Simulation summary

Compound	Symmetry	System	Functional	Remark	Result	expt.
monoclinic Ga3PAs2	Cm	-	PBEsol	-	mean atomic volume 22 Å^3/atom	-
B1 lithium fluoride	-	+0.8% [001] uniaxial strain	LDA	-	lowest q = 0 optical phonon frequency ν_opt (minus sign if imaginary) 325.3 1/cm; mean electronic dielectric constant ε_∞ 2.117; static refractive index n(0) averaged over directions 1.455; birefringence Δn (n_e − n_o) 0.002	unstrained LiF (Fm-3m): electronic permittivity = 1.93 (low temperature), refractive index = 1.3832 (at 1500 nm, 296.75 K)
body-centered cubic gold	-	-	revPBE	-	mean atomic volume 19 Å^3/atom	Au (Fm-3m): volume = 16.96 Å³/atom (diffraction)
trigonal PbSi5C6	P3m1	-	PBEsol	-	lattice constant a 3.181 Å; unit cell dimension c 15.78 Å; crystal density 5.040 g cm⁻³; average nearest-neighbor distance 1.906 Å	-
orthorhombic NbCo2NiSi2	Pmn2_1	-	PBEsol	-	enthalpy of formation -0.6 eV atom⁻¹	-
hexagonal diamond silicon	P6_3/mmc	-	CHGNet 0.3.0 (machine-learned potential)	-	elastic stiffness constant C44 46.67 GPa; polycrystalline Poisson's ratio ν (Hill average) 0.266; H_V (empirical estimate) 7.075 GPa; polycrystalline longitudinal sound velocity 8.000 km/s; speed of sound (shear waves, polycrystal) 4.519 km/s; θ_D from elastic constants 548.3 K	Si (Fd-3m): Poisson's ratio = 0.279, Vickers hardness = 12 GPa, longitudinal speed of sound = 9.1 km/s, transverse speed of sound = 5.5 km/s; Si (phase not stated): Debye temperature = 645 K (low-temperature value)
OsRuB4	Pmm2	+2% biaxial strain in the (001) plane	PBEsol	-	lattice constant a 2.914 Å; unit-cell parameter b 4.742 Å; unit cell dimension c 4.010 Å; crystal density 10.03 g cm⁻³; average nearest-neighbor distance 1.967 Å; shortest Ru–neighbor distance in the first coordination shell 2.157 Å	-
WMoS4	-	sheet, +3.2% uniaxial strain along a shortest lattice vector, other dimensions held	PET-OMat-S+D3(BJ) (machine-learned potential)	-	E_strain 11.24 meV atom⁻¹; in-plane uniaxial stress (+ tensile, − compressive) 3.759 N/m	-
Li2PdIn	F-43m	at 5 GPa	LDA	-	mean atomic volume 14 Å^3/atom	-
wurtzite magnesium telluride	P6_3mc	ε_biax = -0.5% in the (0001) plane	PBEsol	-	m_e* 0.17 m0	-
hexagonal lithium peroxide	-	ε_biax = -1.5% in the (0001) plane	GW (G₀W₀@PBE)	-	calculated smallest direct gap 5.282 eV	unstrained LiO (P63/mmc): optical gap = 3.0 eV (powder, 295 K, UV/Vis diffuse reflectance)
Al4AsSb3	Cmmm	at 6 GPa	LDA	-	calculated energy band gap 0.0 eV	-
Sn3GeSi2N8	Pm	+1.6% biaxial strain in the (010) plane, other dimensions held	PBE	-	m_e* 0.20 m0	-
trigonal ordered In0.5Ga0.5N	P3m1	-4.5% [1-100] uniaxial strain	PBE	-	lattice constant a 3.300 Å; unit cell dimension c 5.601 Å; crystal density 6.481 g cm⁻³; average nearest-neighbor distance 2.000 Å; shortest N–neighbor distance in the first coordination shell 1.941 Å; longest N–neighbour distance in the first coordination sphere 2.192 Å	-
orthorhombic MnCoPdNi	Pmmm	-	PBE	-	lattice constant a 3.677 Å; unit-cell parameter b 3.706 Å; unit cell dimension c 3.727 Å; crystal density 9.120 g cm⁻³; average nearest-neighbor distance 2.610 Å	-
rhombohedral ordered InP0.5Sb0.5	R3m	under 8 GPa	LDA	-	mean atomic volume 26 Å^3/atom	-
monoclinic lithium niobate (LiNbO3)	C2/m	-	MACE-MPA-0 (machine-learned potential)	-	mean atomic volume 13 Å^3/atom	LiNbO3 (R3c): volume = 10.62 Å³/atom (293 K, diffraction)
WC-type chromium monocarbide	P-6m2	-	PBEsol	-	crystal density 6.604 g cm⁻³; average nearest-neighbor distance 2.018 Å; lattice constant a 2.672 Å; unit cell dimension c 2.602 Å; avg. NN distance at the Cr site (6 neighbors) 2.018 Å	-
SnSi3C4	P3m1	+1.5% biaxial strain in the (0001) plane	LDA	-	E_strain 7.683 meV atom⁻¹; half-trace of the in-plane stress tensor (compression negative) 7.193 GPa	-
HfNbCN	P2/m	-	r²SCAN+D3(BJ)	-	electronic DOS in a window of about ±0.4 eV centered on the Fermi energy 0.312 states/eV per atom; relative energy E_rel (reference: R3m ordering) 8.336 meV atom⁻¹	-
tetragonal LaRhSi3	I4mm	+1.2% [100]/[001] shear strain	r2SCAN	without LO-TO splitting	highest-frequency Γ mode without LO–TO splitting 361 1/cm	-
rhombohedral NbSiC2	R3m	-	rev-vdW-DF2	doubtful: it includes the strain energy of another functional's geometry	enthalpy of formation 0.1 eV atom⁻¹	-
rhombohedral Cd2TiSnO6	R3	ε_biax = +1.6% in the (0001) plane	PET-MAD-S 1.6 (machine-learned potential)	-	E_strain 6.277 meV atom⁻¹; half-trace of the in-plane stress tensor (compression negative) 5.072 GPa	-
tetragonal RuVSi4	P4/mmm	-	PBEsol	-	lowest q = 0 optical phonon frequency ν_opt (minus sign if imaginary) 188.7 1/cm	-
orthorhombic PbGeO2	Cmc2_1	-	PBEsol	-	mean atomic volume 16 Å^3/atom	-
rhombohedral In4AlN3As2	R3m	-	LAK	-	electronic DOS in a window of about ±0.2 eV centered on the Fermi energy 0.078 states/eV per atom	-
monoclinic TaNbV2O10	Pm	-	PBEsol	-	enthalpy of formation -2.5 eV atom⁻¹	-
rhombohedral CaZrBi2	R-3m	-	PBE	-	mean atomic volume 30 Å^3/atom	-
tetragonal MoGeSi	I4mm	+1.5% [001] uniaxial strain	r2SCAN	-	electronic DOS in a window of about ±0.2 eV centered on the Fermi energy 0.105 states/eV per atom	-
monoclinic NbW3Se4Te4	Pm	+1.5% [010]/[100] shear strain	PBE+D3(BJ)	-	average nearest-neighbor distance 2.611 Å; shortest Te–neighbor distance in the first coordination shell 2.720 Å; longest Te–neighbour distance in the first coordination sphere 2.762 Å	-
monoclinic aluminum niobate (AlNbO4)	P2_1/c	-	HSE06@PBE	-	calculated energy band gap 3.6 eV	-
tetragonal Mg2ZrTiO6	P4/mmm	-	SevenNet-l3i5 (machine-learned potential)	without LO-TO splitting	highest-frequency Γ mode without LO–TO splitting 886 1/cm	-